formula; symmetry; case; theory; remark; result; experiment
PrNiGa; P4/nmm; interstitial H; r²SCAN; in a cell of 12 atoms; "H binding energy (one added atom) 0.61 eV; lattice volume expansion due to a single hydrogen interstitial 2.4 Å³"; -
CsLaIr4Ge2Si2; P4mm; -; r²SCAN; -; "D_calc 9.53 g/cm^3; energy relative to competing phases 164 meV/atom; cohesive energy per atom 5.63 eV per atom; DOS at the Fermi level 0.43 per eV per atom"; -
trigonal C3 Cu5 N1; P3m1; -; r2SCAN+rVV10; -; "D_calc 7.60 g/cm^3; energy relative to competing phases 263 meV/atom; cohesive energy per atom 5.14 eV per atom; DOS at the Fermi level 0.27 per eV per atom"; -
trigonal Ce4 Os7; P-3m1; (0001)-oriented surface; r²SCAN; -; surface energy γ 0.74 J/m^2; -
orthorhombic Al2 O7 Si2; Pnma; -; r²SCAN; -; "D_calc 2.39 g/cm^3; energy relative to competing phases 76 meV/atom; cohesive energy per atom 6.39 eV per atom"; Al2 O7 Si2 (metakaolinite): density 2.6 g/cm³ (298 K)
monoclinic F4 Ga8 O12 Pb1; C2/m; -; rev-vdW-DF2; -; "D_calc 5.90 g/cm^3; energy relative to competing phases 87 meV/atom"; -
triclinic Hf5 O9 S1; P-1; -; r²SCAN; -; "D_calc 9.83 g/cm^3; energy relative to competing phases 52 meV/atom; cohesive energy per atom 7.57 eV per atom"; -
tetragonal Al1 O4 W1; I41md; -; r²SCAN; -; volume 10.0 Å³/atom; Al1 O4 W1 (C2/m): volume 9.78 Å³/atom (diffraction)
triclinic iridium disulfide; P-1; -; r²SCAN; -; volume 18.2 Å³/atom; IrS2 (Pnma): volume 16.54 Å³/atom (diffraction)
hexagonal In1 N3 Ti4; P63/mmc; (20-23)-oriented surface; r²SCAN; -; surface energy γ 1.94 J/m^2; -
trigonal Cs1 La2 Li1 Sb8 Th5; P3m1; -; r2SCAN+rVV10; -; "Wulff-shape surface energy Σγ_hkl A_hkl/ΣA_hkl 0.49 J/m^2; percentage of total facet area from the dominant form in the equilibrium morphology 66 %; flatness of the equilibrium crystal shape 3.77; elongation ratio of the Wulff shape 1; sphericity (Wulff construction) 0.67; E_f of a 5 nm nanoparticle -0.929 eV per atom"; -
tetragonal copper(I) perrhenate; I-4; -; r2SCAN+U+rVV10; -; volume 15.2 Å³/atom; -
Li2SrSiO4; P3121; -; r²SCAN; -; net magnetization 0.00 μ_B/atom; -
tetragonal Ba1 K1 Mo1 O6 Sc1; P42/mmc; -; r²SCAN; -; volume 13.3 Å³/atom; -
Lu2OCl4; P42/n; -; r2SCAN+U ΔSCF, scaled to measurement; -; predicted lowest Ce³⁺ 4f → 5d excitation energy 3.57 eV; -
rhombohedral Be2 C3 Ti2; R-3m; -; r²SCAN; -; "D_calc 4.08 g/cm^3; energy relative to competing phases 9 meV/atom; cohesive energy per atom 6.36 eV per atom; DOS at the Fermi level 0.11 per eV per atom"; -
tetragonal Al2 Au2 Pr1; P4/nmm; -; r²SCAN; -; formation enthalpy -0.82 eV per atom; -
trigonal As6 Sn5; P-3m1; no spin; r²SCAN; -; volume 26.6 Å³/atom; -
NaMo3O2N2; P21/m; -; GGA-PBEsol; -; "D_calc 7.61 g/cm^3; energy relative to competing phases 26 meV/atom; DOS at the Fermi level 0.24 per eV per atom"; -
orthorhombic Al5 Ge1 Zr2; Cmmm; (111)-oriented surface; r²SCAN; -; surface energy γ 1.54 J/m^2; -
orthorhombic In1 Sc1 Se3; Cmc21; -; HSE; -; computed band gap 1.27 eV; -
cubic Hf1 Ta1 Tc2; Fm-3m; -; r²SCAN; -; bulk elastic modulus 233 GPa; -
monoclinic Al2 Hg1 O6 Si1; P21/c; (010)-oriented surface; r²SCAN; -; surface energy γ 0.89 J/m^2; -
tetragonal Fe4 Hg2 Ti5; I4/mmm; -; r²SCAN; the magnetic order is undecided; "maximum local magnetic moment 1.89 μ_B; magnetic polarization J 0.00 T; modulus of the electron spin polarization P(E_F) 0.00 %"; -